First-principles data

Crystal  Symmetry  Case  Functional  Volume [Å³ per atom]  experiment
SiGe  #95  -  WC  21.8  -
Zr-Pd-Ag compound Zr4PdAg  #123  -  SOGGA  19.9  -
Cu2AlBSe4  #82  -  HSE  19.4  -
TaSiAs  P4/nmm  -  LDA  15.6  volume 16.03 Å³/atom (diffraction)
Cs2SiP2  Ibam  -  GGA-PBEsol  32.0  volume 32.66 Å³/atom (diffraction)
silver manganese indium telluride AgMn2InTe4  #121  (001) in-plane biaxial strain of +0.75%  HSE  33.4  -
BaScAgS2Se  #63  -  SevenNet-0 (machine-learned potential)  24.1  -
Sc-Ni-Al compound Sc3NiAl4  #229  -  GGA-PBEsol  17.3  -
barium thallium indium antimonide Ba4Tl3InSb4  #8  -  GGA-PBEsol  36.9  -
Cs2CaCl2I2  I4/mmm  -1.5% uniaxial strain along [100]  r²SCAN+D3(BJ)-ATM+SOC  40.0  -
barium gold oxide BaAuO2  #194  -  HISS  23.0  -
HgIn4P4S  #160  -  GGA-PBEsol  25.4  -
MgZnSSe  #9  -  GGA-PBEsol  22.5  -
beryllium cadmium sulfide BeCd3S4  #215  -  BLYP+D3(BJ)  21.8  -
Ba2ZnO2ClBr  #107  -  r²SCAN+D3(BJ)-ATM  21.1  -
Li3NbO4 (lithium orthoniobate)  #139  -  HSE  8.9  Li3NbO4 (C2/m): volume 9.39 Å³/atom (20 K, diffraction)
WTiCN  #160  at p = 7.5 GPa  r²SCAN  9.8  -
LiBeSb  P63mc  -  PET-OMat-S+D3(BJ) (machine-learned potential)  16.1  volume 16.78 Å³/atom (diffraction)
Nb6RhNi  Pm-3  -  MS-B86bl  16.6  -
zirconium rhodium phosphide ZrRhP  #216  -  PET-MAD-S 1.6 (machine-learned potential)  18.0  -
barium manganese tungsten oxide BaMnWO6  #149  ε_[11-20] = -1%, uniaxial  CHGNet 0.3.0 (machine-learned potential)  15.1  -
CrB4 (chromium tetraboride)  #71  ε_[100] = +0.8%, uniaxial  LDA  7.2  unstrained CrB4 (Immm): volume 7.48 Å³/atom (293 K, diffraction)
SnSiO4  #65  at p = 15 GPa  PET-OMat-S+D3(BJ) (machine-learned potential)  9.5  -
La-Ir-Pd compound La2IrPd  #38  -  r²SCAN+D3(BJ)  24.1  -
Ta-Nb-V-Al compound TaNb3V4Al4  #25  (001) in-plane biaxial strain of +1%  PET-MAD-S 1.6 (machine-learned potential)  15.8  -
lead zirconium oxide Pb4Zr3O10  #139  -  r²SCAN+rVV10  14.8  -
ScAl4AgSe8  R3m  -  PET-MAD-S 1.6 (machine-learned potential)  22.6  -
lead titanium tin oxide PbTi2SnO6  #38  (001) in-plane biaxial strain of +3.6%  r²SCAN  13.2  -
W-Ru-Co compound W6RuCo  #200  -  optPBE-vdW  15.4  -
Cs2RbInF6  R-3  -  SevenNet-0 (machine-learned potential)  22.3  -
Nb-Fe-Ni compound NbFe2Ni  #123  at p = 2.5 GPa  r²SCAN  12.4  -
NaCd2AlSe3S  #8  -  r²SCAN+rVV10  26.2  -